Simulation summary

| Compound | Space group | Functional | Remark | Result | measured |
|---|---|---|---|---|---|
| Cu2O | Pn-3m | WC | - | elastic tensor component C44 1.36 GPa; Voigt-Reuss-Hill Poisson ratio ν_VRH 0.492; longitudinal sound speed in the polycrystalline material 4.634 km/s; polycrystalline transverse sound velocity 0.578 km/s; Debye temperature from elastic constants 84.35 K | C44 12.1 GPa (pulse-echo), Poisson's ratio 0.454 (single crystal, ultrasonic), longitudinal speed of sound 4.5 km/s (single crystal), Debye temperature 185 K (cuprite, low-temperature limit) |
| CdZn3S4 | Amm2 | SevenNet-l3i5 (machine-learned potential) | without LO-TO splitting | ω_max(Γ) 315 1/cm | - |